## cubic Cs2KMnF6
HSEsol results
polycrystalline shear modulus G: 18.7 GPa
orientation-averaged Young's modulus: 48.3 GPa
orientation-averaged Poisson's ratio: 0.292

## monazite LaPO4
HSEsol results
remark: of the electrons alone, at long wavelengths
index of refraction (n): 1.79
optical anisotropy Δn: 0.0562
experimental value: refractive index 1.84 (monazite, at 589 nm, greatest principal value)

## EuIr2Si2 (I4/mmm)
r²SCAN results
magnetic moment: 1.36 μB/atom

## rutile ZnF2 (P42/mnm)
r²SCAN results
remark: without LO-TO splitting
highest Γ-point phonon frequency: 521 cm⁻¹
experimental value: highest zone-centre phonon 522 cm⁻¹ (rutile, B2g Raman)

## galena (PbS) (Fm-3m)
vdW-DF2 results
longitudinal velocity of sound: 3.51 km/s
shear-wave speed: 2.01 km/s
Debye temperature TD: 211 K
experimental value: longitudinal speed of sound 3.65 km/s (from the elastic moduli and density), transverse speed of sound 1900 m/s (300 K, ultrasonic pulse-echo), Debye temperature 228 K

## cubic BAs
optB88-vdW results
volume: 13.9 A^3/atom
experimental value: volume 13.63 Å³/atom (diffraction)

## Na2SiO3 (Cmc21)
vdW-DF3-opt2 results
lattice parameter a: 10.549 Å
b-axis lattice constant: 6.083 Å
length of lattice vector c: 4.816 Å
experimental value: a = 10.43, b = 6.02, c = 4.81 Å (diffraction, on the paper's own axes)

## marcasite-type FeSe2 (Pnnm)
vdW-DF2 results
site-resolved spin magnetic moment of Fe: 0.00 μ_B

## rock-salt EuTe
rVV10 results
remark: the same as its TO mode, since it is a metal in this method
long-wavelength LO phonon frequency ωLO: 114 cm⁻¹
experimental value: EuTe (phase not stated): zone-centre LO phonon 145 cm⁻¹ (1.8 K, resonant Raman scattering)

## CsPbI2Br (Pnma), on the r2SCAN+rVV10 structure
PBE0 results
calculated lowest direct bandgap: 3.00 eV

## Rb2Cu2TiS4 (P42/mcm)
r2SCANh results
lattice parameter a: 5.598 Å
length of lattice vector c: 13.282 Å
experimental value: a = 5.605, c = 13.154 Å (153 K, X-ray diffraction)

## cubic Laves phase LuFe2
r²SCAN results
magnetic moment: 1.24 μB/atom
experimental value: saturation moment per atom 0.99 μB (C15)

## klockmannite CuSe (P63/mmc)
PBEsol results
volume: 19.4 A^3/atom
experimental value: volume 19.31 Å³/atom (diffraction)

## Ce3Ga3Ge2O10S3 (P-62c)
rev-vdW-DF2 results
enthalpy of formation: -2.19 eV/atom

## K2CuIn3Se6 (C2/c)
BLYP results
remark: it relaxed far from the starting structure
calculated lowest direct bandgap: 0.48 eV

## NaV2O4 (C2/c)
revPBE+D3 results
volume: 11.3 A^3/atom
experimental value: volume 11.58 Å³/atom (293 K, diffraction)

## rock-salt YbSe
OFR2 results
volume: 23.6 A^3/atom
experimental value: volume 22.67 Å³/atom (diffraction)

## FeAl2O4 spinel
r2SCAN+D3 results
remark: D3 may have made this false
volume: 9.5 A^3/atom
experimental value: volume 9.69 Å³/atom (diffraction)

## YVO4 (I41/amd)
HSEsol results
remark: without LO-TO splitting
highest Γ-point phonon frequency: 954 cm⁻¹
experimental value: highest zone-centre phonon 891.1 cm⁻¹ (Raman)

## β-GeS2 (P21/c)
vdW-DF3-opt2 results
volume: 25.4 A^3/atom
experimental value: volume 25.78 Å³/atom (diffraction)

## OsSe2 (Pa-3)
r²SCAN results
cohesive energy: 4.66 eV/atom
experimental value: cohesive energy 4.42 eV per atom (heats of formation)

## CrF3 (R-3c)
HSE06+D3 results
remark: D3 may have made this false
lattice parameter a: 4.985 Å
length of lattice vector c: 13.233 Å
experimental value: a = 4.986, c = 13.214 Å (time-of-flight neutron powder diffraction)

## chalcopyrite CdSiAs2, at the r2SCAN geometry
B3LYP results
calculated band gap: 1.61 eV
experimental value: band gap 1.6 eV

## Mg2Pb (Fm-3m)
r2SCAN0 results
enthalpy of formation: -0.27 eV/atom
experimental value: formation enthalpy -52.72 kJ/mol (antifluorite, 300 K)